| formula | symmetry | case | observed | theory | remark | result |
|---|---|---|---|---|---|---|
| NbZr$_{2}$HfO$_{8}$ | No. 8 | - | - | WC | doubtful | electronic DOS in a window of about ±0.4 eV centered on the Fermi energy 0.287 states/eV per atom |
| alpha-NaBH$_{4}$ | No. 216 | - | - | PBEsol | - | static dielectric constant κ 7.6 |
| SiO$_{2}$ | No. 1 | (001)-plane biaxial strain: -3.6%, cell clamped out of plane | - | PBEsol | doubtful | hole eff. mass (directional harmonic avg.) 4.629 m_e; E$_{strain}$ 16.04 meV per atom |
| FeRuCl$_{6}$ | - | 2D slab | - | HSE06 | doubtful | net magnetic moment μ 0.50 Bohr magnetons per atom |
| ZnLiF$_{3}$ | No. 221 | - | - | r2SCAN | - | lowest optical phonon frequency at Γ (imaginary shown as negative) -195.2 cm⁻¹; one-third of the trace of the high-frequency dielectric tensor 3.155; long-wavelength refractive index n$_{∞}$ averaged over polarisation directions 1.776; Δn (n$_{e}$ − n$_{o}$) 0.000 |
| Bi$_{2}$MnTe$_{4}$ | - | 2D slab | - | r2SCAN | - | net magnetic moment μ 0.71 Bohr magnetons per atom |
| MgGe$_{2}$SnO$_{5}$ | No. 156 | - | - | r2SCAN+rVV10 | - | formation energy from the elements -1.48 eV atom⁻¹ |
| Hf3Zr2C2N3 | R3m | +0.8% biaxial strain in the (0001) plane | - | PET-OMAD-S (machine-learned potential) | - | E$_{strain}$ 2.016 meV per atom; half-trace of the in-plane stress tensor (compression negative) 3.360 GPa |
| Pt$_{2}$Si | No. 189 | (0001)-plane biaxial strain: +2.4% | unstrained Pt2Si (I4/mmm): volume 15.49 Å³/atom (diffraction) | PBEsol | - | average volume per atom 14.5 Å3/atom |
| AlBN$_{2}$ | No. 187 | - | - | HSE06 | - | calculated band gap E$_{g}$ 3.63 eV |
| VTiO$_{4}$ | No. 7 | -1.5% uniaxial deformation along [010] | - | PBEsol | - | average volume per atom 10.0 Å3/atom |
| Pb6SeTe5 | P-3m1 | +1% uniaxial strain along [11-20] | - | PBEsol | - | E$_{strain}$ 0.500 meV per atom; σ$_{uniaxial}$ (tensile > 0) 0.494 GPa |
| Mo$_{4}$SSe$_{7}$ | No. 8 | (100)-plane biaxial strain: +1.6% | - | GFN1-xTB (tight binding) | - | hole eff. mass (directional harmonic avg.) 1.231 m_e; E$_{strain}$ 4.937 meV per atom; half-trace of the in-plane stress tensor (compression negative) 2.403 GPa |
| Ti$_{2}$SrBaO$_{6}$ | No. 123 | (001)-plane biaxial strain: +1.5% | - | PBE | doubtful | hole eff. mass (directional harmonic avg.) 1.192 m_e |
| SnF$_{2}$ | No. 136 | - | - | PBE | - | energy relative to the P41212 phase 95.07 meV per atom |
| Y$_{3}$Si$_{6}$N$_{11}$ | No. 100 | - | - | PBE | - | calculated band gap E$_{g}$ 3.08 eV |
| Sr2PbTiO6 | P4mm | +4.5% shear strain between [110] and [001] | - | LDA | doubtful: it relaxed to a cell whose proportions differ from the given one's by over 8% | electron band mass 0.32 m_e |
| As$_{4}$SeS | No. 7 | external pressure of 3 GPa | - | rev-vdW-DF2 | - | electronic DOS in a window of about ±0.4 eV centered on the Fermi energy 0.339 states/eV per atom |
| HfTi5C3N3 | Cm | +3.6% biaxial strain in the (100) plane | - | GFN1-xTB (tight binding) | - | E$_{strain}$ 32.17 meV per atom; half-trace of the in-plane stress tensor (compression negative) 13.10 GPa |
| TaNbCN | P3m1 | - | - | LDA | - | electronic DOS in a window of about ±0.4 eV centered on the Fermi energy 0.474 states/eV per atom; relative energy E$_{rel}$ (reference: Imm2 ordering) -0.573 meV per atom |
| Bi$_{4}$O$_{3}$S$_{3}$ | No. 10 | - | - | r2SCAN | - | density ρ 7.825 g/cm^3; average nearest-neighbor distance 2.493 Å; lattice parameter a 6.843 Å; cell parameter along the b axis 3.701 Å; lattice constant c 8.341 Å; conventional unit-cell parameter β 100.0 deg |
| L11 CuNi | - | (0001)-plane biaxial strain: +1% | - | LDA | doubtful | net magnetic moment μ 0.00 Bohr magnetons per atom |
| In$_{3}$YN$_{4}$ | No. 47 | - | - | RPBE | doubtful | electronic DOS in a window of about ±0.2 eV centered on the Fermi energy 0.009 states/eV per atom |
| HfTaCSn | No. 25 | in the GeTaCSn lattice | - | optB88-vdW | - | electronic DOS in a window of about ±0.2 eV centered on the Fermi energy 0.971 states/eV per atom; ⟨v$_{F}$⟩ 2.565 10⁵ m/s |